First-principles data

Q: What does PBEsol give for Cu2O in Pn-3m, No. 224 (+3% strain applied along the [111] axis) (remark: without LO-TO splitting)?
A: The top zone-centre optical mode is 661 cm^-1.
In experiments on unstrained Cu2O (cuprite, Pn-3m), the highest zone-centre phonon is 605 cm⁻¹ (single crystal, infrared reflectance with Kramers-Kronig transformation).

Q: What does PET-MAD-S 1.6 (machine-learned potential) give for ordered Hf0.75Zr0.25O2 in Pmm2, No. 25 (+1% strain applied along the [001] axis)?
A: The cell volume per atom is 11 Å³ per atom.

Task: estimate the LDA result for InSc2N3 in C2/m, No. 12.
Answer: calculated min. direct gap 1.222 eV

Q: What does PBEsol give for Fe3GaO6 in R3, No. 146?
A: The cell volume per atom is 10 Å³ per atom.

Task: estimate the HSE06 result for MgGeN2 in P3m1, No. 156 (strained +6.75% in shear between [1-100] and [0001]).
Answer: calculated VBM–CBM gap 1.4 eV
As measured, MgGeN2 (Pna21) has a band gap of 4.28 eV (film, optical transmittance).

Q: What does PET-OMAD-S (machine-learned potential) give for BAlN2 in P-4m2, No. 115?
A: The cell volume per atom is 8 Å³ per atom.

Task: estimate the r2SCAN result for ordered Ge0.1Si0.9 in I-4m2, No. 119.
Answer: calculated VBM–CBM gap 0.7 eV

Task: estimate the LDA result for Cu4AgCo in Pm, No. 6 (remark: doubtful: it includes the strain energy of another functional's geometry).
Answer: formation energy per atom 0.2 eV per atom

Task: estimate the MACE-MPA-0+D3(BJ) (machine-learned potential) result for BiTaCaO6 in F-43m, No. 216.
Answer: cell volume per atom 15 Å³ per atom

Q: What does GW (G₀W₀@PBE) give for ordered W0.5Mo0.5Te0.5Se1.5 in P1, No. 1 (+2% strain applied along the [001] axis)?
A: The calculated VBM–CBM gap is 1.2 eV.

Task: estimate the PET-MAD-S 1.6 (machine-learned potential) result for a sheet of Tl4O3 (+2% in-plane biaxial strain).
Answer: strain energy per atom 2.362 meV per atom and mean in-plane 2D stress (positive = tensile) 0.916 N/m

Q: What does PBE give for TiWAl6 in P4/mmm?
A: The formation energy per atom is -0.3 eV per atom.

Task: estimate the r2SCAN result for Ga5AlN6 in P3m1, No. 156.
Answer: calculated min. direct gap 2.589 eV

Task: estimate the PBEsol result for Ba2SiVS6 in P-3m1.
Answer: ρ 4.260 g cm⁻³, avg. NN distance rNN 2.512 Å, a-axis lattice constant 6.626 Å, c 5.599 Å and ⟨d⟩ from the Si site to its 6 NNs 2.303 Å

Q: What does r2SCAN give for ZrSi3O8 in P3m1 (remark: doubtful: it includes the strain energy of another functional's geometry)?
A: The formation energy per atom is -3.1 eV per atom.

Task: estimate the GFN1-xTB (tight binding) result for TaSi3C4 in P3m1, No. 156.
Answer: average DOS within approximately ±0.4 eV of the Fermi level 0.308 states/eV per atom

Task: estimate the PBE result for TaBiPb2O6 in Pmm2, No. 25.
Answer: electron effective mass m* 0.55 m₀

Q: What does SCAN give for SrInH3 in Pm-3m, No. 221 (in the unit cell of LiSrH3)?
A: The average DOS within approximately ±0.2 eV of the Fermi level is 0.353 states/eV per atom.

Q: What does MACE-MPA-0 (machine-learned potential) give for ordered Sn0.3Ge0.4Si0.3 in Cm, No. 8?
A: The cell volume per atom is 26 Å³ per atom.

Q: What does LDA give for ordered Mg0.5Zn0.5O in P3m1, No. 156 ((0001)-plane biaxial strain: +0.5%)?
A: The static k value is 7.

Task: estimate the PBEsol result for ordered Ta0.5Nb0.5N in P3m1, No. 156.
Answer: cell volume per atom 13 Å³ per atom

Q: What does PBE+U give for Mn2Rh3NaO8 in R3m, No. 160?
A: The net magnetization is 0.6 μB/atom.

Q: What does PBE give for IrPd3Si4 in Pm (+3% uniaxial strain along [001], other dimensions held)?
A: The average DOS within approximately ±0.2 eV of the Fermi level is 0.256 states/eV per atom, the strain energy per atom is 10.36 meV per atom and the axial stress under uniaxial loading (tensile positive) is 7.193 GPa.

Q: What does SevenNet-0 (machine-learned potential) give for Au2O3F in R-3m, No. 166?
A: The cell volume per atom is 15 Å³ per atom.

Task: estimate the PBEsol result for ZrAl2MgO6 in Pmma, No. 51 (ordered Pmma structure with 67% unlike-atom pairs).
Answer: cell volume per atom 9 Å³ per atom

Task: estimate the PBE result for ordered W0.5Mo0.5O3 in Amm2, No. 38 ((001)-plane biaxial strain: -2%).
Answer: calculated min. direct gap 1.813 eV

Q: What does PET-OMat-S (machine-learned potential) give for SnMnCu2S4 in Fmm2, No. 42?
A: The cell volume per atom is 21 Å³ per atom.

Q: What does vdW-DF-cx give for beta-SiC (-1% strain applied along the [001] axis) (remark: without LO-TO splitting)?
A: The top zone-centre optical mode is 807 cm^-1.
When unstrained SiC (3C (zinc blende), F-43m) is measured, the highest zone-centre phonon is 797.5 cm⁻¹ (292 K, FTIR reflectance).

Q: What does PBEsol give for Ga2InN3 in I-4m2, No. 119 (remark: doubtful)?
A: The direction-averaged optical dielectric constant is 7.230 and the isotropically averaged refractive index n(λ → ∞) is 2.689.
Measurements on Ga2InN3 (alloy, P63mc) find an electronic permittivity of 5.48 (film, NIR-UV spectroscopic ellipsometry).

Task: estimate the r2SCAN+rVV10 result for a sheet of MoTaTe4.
Answer: work function Φ 5.1 eV

Task: estimate the r2SCAN result for AlInBN3 in P3m1, No. 156.
Answer: electron effective mass m* 0.28 m₀

Q: What does PBE give for SnO2 in P3121 (+1% biaxial strain in the (10-10) plane, other dimensions held)?
A: The electron effective mass m* is 0.38 m₀.
Experiment gives unstrained SnO2 (P42/mnm) an electron mass of 0.3 m_e (density-of-states).